Computed values

## monoclinic GeN4Si2 (No. 11), (010) surface, slab thickness = 7.5 Å
PBE results
calculated E_g: 0.90 eV

## NaCl-type lutetium bismuthide, (001) surface, slab thickness = 6.1 Å
r2SCAN results
remark: doubtful: it includes the strain energy of another functional's geometry
surface energy γ: 0.48 J/m²

## trigonal ordered CdSe0.5Te0.5 (No. 156)
HSEsol results
calculated widest DOS gap near the Fermi level E_F: 0.922 eV
calculated gap between the highest occupied and lowest unoccupied levels: 0.922 eV

## orthorhombic calcium ruthenium trioxide (No. 62), (100) surface, slab thickness = 11.1 Å
PBEsol results
surface energy γ: 1.39 J/m²

## chalcopyrite cadmium silicon arsenide (No. 122)
PBE results
mean atomic volume: 24.8 Å³ per atom

## rhombohedral nickel(II) oxide (No. 166)
PBE results
calculated widest DOS gap near the Fermi level E_F: 0.968 eV
calculated gap between the highest occupied and lowest unoccupied levels: 0.968 eV
observed: band gap = 4.0 eV (powder, O K-edge x-ray emission and absorption)

## Ba2AlTaO6 (Fm-3m)
HSE06@PBE results
calculated E_g: 5.44 eV

## monoclinic CN5Zr6 (No. 12)
PBEsol results
formation enthalpy: -1.82 eV/atom

## tetragonal H4Li4Rh (No. 87), (001) surface, slab thickness = 6.1 Å
r2SCAN results
remark: doubtful: it includes the strain energy of another functional's geometry
surface energy γ: 0.68 J/m²

## 1T-HfS2 (P-3m1), sheet, 3 layers
HSE06@PBE results
calculated direct band gap: 2.944 eV

## FeSi-type AlPt, (001) surface, slab thickness = 7.3 Å
PET-OMAD-S (machine-learned potential) results
surface energy γ: 1.55 J/m²

## monoclinic arsenic tritelluride (No. 12), freestanding sheet, layer number N = 1
PBE+D3(BJ) results
electron affinity (EA): 4.04 eV

## monoclinic ordered Ga0.375Al0.625As (No. 8)
r2SCAN results
hole effective mass (harmonic mean over directions): 0.204 m_e

## orthorhombic Al4N3P (No. 38), neutral vacant N site (site 1 of 2), supercell of 32 atoms
PBEsol results
mean outward relaxation of the nearest neighbours around the defect: 0.115 Å
greatest distance moved by any host atom: 0.192 Å

## orthorhombic C2N3Nb2Ti3 (No. 44)
PBE results
remark: doubtful: it includes the strain energy of another functional's geometry
formation enthalpy: -1.20 eV/atom

## monoclinic Ge2SeSnTe2 (No. 8)
PW91 results
hole effective mass (harmonic mean over directions): 0.279 m_e

## rhombohedral ordered In0.5Ga0.5N (No. 160)
PBE+D3(BJ) results
calculated widest DOS gap near the Fermi level E_F: 0.225 eV
calculated gap between the highest occupied and lowest unoccupied levels: 0.225 eV
observed: In0.5Ga0.5N (alloy, wurtzite, P63mc): band gap = 1.75 eV (film, 295 K, optical absorption)

## InAl (Pm)
r2SCAN results
formation enthalpy: 0.17 eV/atom

## Na4Mg2SeS3 (Fmm2)
PBEsol results
remark: doubtful
hole effective mass (harmonic mean over directions): 1.173 m_e

## TaNb3CN3 (P4mm)
LDA results
electronic DOS in a window of about ±0.4 eV centered on the Fermi energy: 0.403 states/eV per atom

## monoclinic Ge6Si7Sn (No. 8), neutral H interstitial, supercell of 42 atoms
HSE06 results
calculated widest DOS gap near the Fermi level E_F: 0.425 eV
largest atomic spin magnetic moment: 0.023 μB

## orthorhombic boron nitride (No. 42)
HSE06 results
calculated E_g: 4.71 eV
observed: BN (hexagonal, P63/mmc): band gap = 5.96 eV (quasi-direct)

## rhombohedral ordered Ge1.5Si1.5N4 (No. 146), neutral vacant N site (next to 3 Ge), supercell of 28 atoms
HSE06 results
calculated gap between the highest occupied and lowest unoccupied levels: 0.000 eV
net magnetic moment of the simulation cell (spin only): 0.997 μB
largest atomic spin magnetic moment: 0.131 μB

## rhombohedral ordered Hf0.25Zr0.75N (No. 166), W-for-Zr substitution (site 2 of 2), 1/12 substitution
SCAN results
electronic DOS in a window of about ±0.4 eV centered on the Fermi energy: 0.303 states/eV per atom

## monoclinic GeNiPtSi (No. 4), (100) surface, slab thickness = 14.6 Å
PBE results
electronic DOS in a window of about ±0.2 eV centered on the Fermi energy: 0.447 states/eV per atom

## monoclinic ordered W0.5Mo0.5SSe (No. 6), freestanding sheet, layer number N = 1
r²SCAN+rVV10 results
formation enthalpy: -0.77 eV/atom

## ordered Hf0.5Ti0.5SSe, In-for-Hf substitution in a sheet, dopant: In, 25%
r2SCAN results
electronic DOS in a window of about ±0.4 eV centered on the Fermi energy: 0.142 states/eV per atom

## C15 Co2Ti
LDA results
electronic DOS in a window of about ±0.4 eV centered on the Fermi energy: 1.419 states/eV per atom

## monoclinic ordered Hf0.5Zr0.5O2 (No. 7), (010) surface, slab thickness = 10.1 Å
SCAN results
remark: doubtful: it includes the strain energy of another functional's geometry
surface energy γ: 2.05 J/m²

## orthorhombic AuGa (No. 62), (001) surface, slab thickness = 6.3 Å
PBEsol+D3 results
remark: doubtful: it includes the strain energy of another functional's geometry
surface energy γ: 1.39 J/m²

## rhombohedral ordered HgS0.6Te0.4 (No. 160), (11-20) surface, slab thickness = 8.8 Å
PBE results
calculated direct band gap: 0.925 eV

## cubic CuRh2Se4 (No. 227)
PBEsol results
remark: doubtful
electronic DOS in a window of about ±0.4 eV centered on the Fermi energy: 0.436 states/eV per atom